Computed values

As measured, V4O7 (P-1) has a band gap of 0.15 eV. V4O7 [P-1] (on the r2SCAN+U structure) was studied in HSE06 hybrid DFT, where its theoretical band gap equals 1.6 eV.
Experiment gives Ba2NiWO6 (Fm-3m) a band gap of 3.2 eV (powder, UV-visible diffuse reflectance). Within rVV10, Ba₂NiWO₆ [Fm3̄m, cubic] is found to have a theoretical band gap of 1.7 eV.
Measurements on PtHg (P4/mmm) find a volume of 16.88 Å³/atom (diffraction). PtHg [P4/mmm, tetragonal] was studied in r²SCAN+D3, where its volume per atom equals 17 Å^3/atom.
In the lab, CdO (Fm-3m) shows a cohesive energy of 148 kcal/mol. Within r2SCAN meta-GGA, CdO [Fm3̄m, cubic] is found to have a cohesion energy of 3.19 eV/atom.
CeB₄ [P4/mbm, tetragonal] was studied in optB88-vdW, where its spin magnetic moment of Ce equals 0.00 Bohr magnetons.
K2NiF4-type Ba₂ZrS₄ was studied in HSE06+D3, where its theoretical band gap equals 1.3 eV.
When CaMoO4 (I41/a) is measured, the formation enthalpy is -1541.4 kJ/mol, or -2.6626 eV/atom (single crystal, 298 K). Within rev-vdW-DF2, powellite (CaMoO₄) is found to have a formation energy per atom of -2.7 eV/atom.
Within r²SCAN+rVV10, LaAu2Ge2 [I4/mmm] is found to have a formation energy per atom of -0.7 eV/atom.
In experiments on Ba2YbTaO6 (Fm-3m), the volume is 14.77 Å³/atom (diffraction). cubic double perovskite Ba₂YbTaO₆ was studied in RPBE, where its volume per atom equals 16 Å^3/atom.
huebnerite MnWO₄ was studied in optB86b-vdW (remark: in its own antiferromagnetic order), where its total magnetic moment per atom equals 0.0 μB per atom.
CuF [F4̄3m, cubic] was studied in r²SCAN0, where its total magnetic moment per atom equals 0.0 μB per atom.
In experiments on EuTe (Fm-3m), the ordered moment is 6.94 μB (NaCl type, for Eu, extrapolated to 0 K). rocksalt EuTe [Fm3̄m, cubic] was studied in r²SCANh, where its spin magnetic moment of Eu equals 6.96 Bohr magnetons.
Experimentally, CsAuCl3 (I4/mmm) has a volume of 30.49 Å³/atom (diffraction). tetragonal CsAuCl3 perovskite [I4/mmm] was studied in r2SCAN meta-GGA, where its volume per atom equals 30 Å^3/atom.
Within DFT (PBE), CeSi [Pnma, orthorhombic] is found to have a formation energy per atom of -0.7 eV/atom.
Experimentally, Na3WO4Cl (P4/nmm) has a = 7.518, c = 5.36 Å (293 K, diffraction). Within r²SCANh, Na3WO4Cl [P4/nmm] is found to have a unit-cell parameter a of 7.452 Å and a lattice parameter c of 5.303 Å.
In experiments on CsI (Pm-3m), the C44 is 6.2 GPa (cesium chloride, single crystal). B2 CsI was studied in revPBE, where its elastic modulus C33 equals 17.5 GPa, its elastic modulus C44 equals 1.7 GPa and its elastic modulus C66 equals 1.7 GPa.